Calculated properties

| Formula | Space group | observed | Functional | Result |
|---|---|---|---|---|
| ordered In$_{0.75}$Ga$_{0.25}$S | P1 | - | GGA-PBE | crystal density 4.21 g/cm3; formation energy ΔE$_{cp}$ relative to the most competing phases 24 meV atom⁻¹; cohesion energy 3.27 eV/atom |
| BiCdO2Br | P21/m | BiCdO2Br (alloy, I4/mmm): band gap 2.76 eV (nanostructure, diffuse reflectance) | HSE | theoretical energy gap 3.63 eV |
| Cu$_2$Cd Laves phase | P6$_3$/mmc | - | r²SCAN | crystal density 9.28 g/cm3; formation energy ΔE$_{cp}$ relative to the most competing phases 2 meV atom⁻¹; cohesion energy 2.95 eV/atom; DOS at the Fermi level 0.35 per eV per atom |
| SrFe$_2$O$_4$ | Ama2 | - | r²SCAN | maximum magnetic moment on an individual atom 3.48 Bohr magnetons; μ_0M_s 0.00 T; lowest energy among non-FM spin configurations, referenced to FM -441 meV per magnetic atom |
| RbTiPS$_5$ | C2/m | - | r2SCAN+rVV10 | heat of formation -1.10 eV/atom |
| V$_6$NiSb | Pm$\bar{3}$ | - | r²SCAN | shear modulus 89 GPa; elastic modulus 231 GPa |
| LiLaO2 | I41/amd | - | HSE | theoretical energy gap 4.30 eV |
| Eu$_2$HfO$_4$ | Cmce | - | r²SCAN | crystal density 8.68 g/cm3; formation energy ΔE$_{cp}$ relative to the most competing phases 34 meV atom⁻¹; cohesion energy 6.57 eV/atom |
| Cs2FeAuF6 | Fm-3m | - | GGA-PBE | μ_0M (PBE) 0.00 T |
| La$_5$Sn$_3$Br | P6$_3$/mcm | - | GGA-PBE | theoretical energy gap 0.00 eV |
| AlSbO$_4$ | P$\bar{4}$2$_1$m | - | GGA-PBE | atomic volume 10.6 Å³ per atom |
| Cs$_2$SnSb$_2$ | Ibam | - | HSE | theoretical direct band gap 1.40 eV |
| NaRhGeO$_4$ | P$\bar{6}$ | - | r²SCAN | magnetization M 0.00 μB per atom |
| Li3BeO(PO4) | Pna21 | - | DD-r2SCANH | offset of the lowest direct gap above the band gap computed with DD-r²SCANH 0.16 eV |
| Ta4WPt2Ge | I4/mcm | - | r²SCAN | shear modulus 78 GPa; elastic modulus 211 GPa |
| MoO$_3$ | Pm | MoO3 (Pnma): formation enthalpy -180 kcal/mol | r2SCAN+rVV10 | heat of formation -2.05 eV/atom |
| RbBaLuF$_6$ | P$\bar{6}$ | - | HSE | theoretical direct band gap 8.76 eV; crystal density 6.09 g/cm3 |
| Ba2Sn | Fm-3m | - | r2SCAN+rVV10 | atomic volume 48.8 Å³ per atom |
| TlAlF$_4$ | P4/mbm | - | HSE | theoretical energy gap 5.42 eV |
| CdSnP$_2$ chalcopyrite | - | formation enthalpy -89.8 kJ/mol | r2SCAN+rVV10 | heat of formation -0.16 eV/atom |
| Cd$_2$VO$_4$ | P4$_2$/ncm | - | r2SCAN+U | maximum magnetic moment on an individual atom 0.78 Bohr magnetons; μ_0M_s 0.00 T; lowest energy among non-FM spin configurations, referenced to FM -34 meV per magnetic atom |
| Cs$_2$NaFe$_3$As$_4$ | Ibam | - | r²SCAN | crystal density 4.33 g/cm3; cohesion energy 2.90 eV/atom |
| KV$_8$O$_{20}$ | Pmm2 | - | r2SCAN+U | atomic volume 13.5 Å³ per atom |
| ordered Rb$_{0.2}$Li$_{0.8}$Br | Cc | - | r2SCAN+rVV10 | theoretical direct band gap 5.04 eV |